Computed values

## CsCl-type CoSi in Pm-3m, W substituting for Co, 1 in 16
AM05 results
DOS within ~0.4 eV of E_F: 0.685 states/eV per atom
degree of spin polarisation around E_F: -18.61 %
total magnetic moment per cell: 5.645 Bohr magnetons
largest local spin magnetic moment μ_spin: 0.768 Bohr magnetons

## tetragonal strontium magnesium indium germanide (SrMg2InGe) in No. 107
WC results
DOS within ~0.4 eV of E_F: 0.288 states/eV per atom

## monoclinic Al3P2As in No. 4, silicon substituting for phosphorus (site 2 of 2), substitution level 1/16
DFT-PBEsol results
remark: doubtful
total magnetic moment per cell: 0.250 Bohr magnetons
largest local spin magnetic moment μ_spin: 0.050 Bohr magnetons

## tetragonal gold aluminum telluride (AuAlTe2) in No. 122
DFT-PBEsol results
remark: doubtful: the gap is so narrow that the bands may be inverted
electron band mass: 0.03 m₀

## tetragonal strontium yttrium selenide (Sr4YSe5) in No. 87, zirconium substituting for strontium, substitution level 1/16
DFT (r2SCAN) results
DOS within ~0.4 eV of E_F: 0.238 states/eV per atom

## tetragonal yttrium bismuth selenide (Y5Bi4Se) in No. 87, (100)-oriented surface, thickness t = 9.7 Å
HISS results
workfunction: 3.42 eV

## TaNbO5 in Cm
PET-OMat-S (machine-learned potential) results
incompressibility: 68 GPa

## La3N2S in P-3m1
hybrid DFT (HSE06) results
DOS within ~0.4 eV of E_F: 0.213 states/eV per atom

## In2Ga4As5Sb in Pm, neutral Ga-on-As antisite (site 3 of 5), 48-atom cell, from the pure elements
DFT (r2SCAN) results
remark: doubtful
formation energy: 1.75 eV

## hexagonal Ba-Mg-Rh-Cu compound Ba4Mg2RhCu in No. 187, neutral rhodium-on-magnesium antisite defect (next to 3 Rh), 32-atom supercell
DFT-PBEsol results
DOS within ~0.4 eV of E_F: 0.896 states/eV per atom

## monoclinic tungsten diarsenide in No. 12, bromine substituting for arsenic (6-fold site), substitution level 1/24
PET-MAD-S 1.6 (machine-learned potential) results
substitutional energy: 1.71 eV

## fct CoPt, arsenic substituting for platinum, substitution level 1/16
PET-OMat-S (machine-learned potential) results
substitutional energy: 0.64 eV

## Zn2NBr in Pna21
DFT-PBEsol results
cell parameter a: 6.183 Å
cell parameter along the b axis: 7.521 Å
lattice parameter c: 6.019 Å
density: 5.332 g/cc
mean distance to the closest neighbouring atom: 2.069 Å
separation of the closest pair of atoms: 1.870 Å
lab value: a = 6.215 Å (X-ray diffraction, on the paper's own axes)

## HfCrFeAl in F-43m, Os substituting for Fe, 1 in 8
hybrid DFT (HSE06) results
remark: doubtful: it includes the strain energy of another functional's geometry
substitutional energy: -1.81 eV

## monoclinic Sn2GeTe3Se in No. 8
DFT-PBEsol results
cell volume per atom: 29.2 Å³ per atom

## orthorhombic Nb-Co compound Nb5Co in No. 65, (010)-oriented surface, thickness t = 13.3 Å
DFT (LDA) results
DOS within ~0.2 eV of E_F: 1.113 states/eV per atom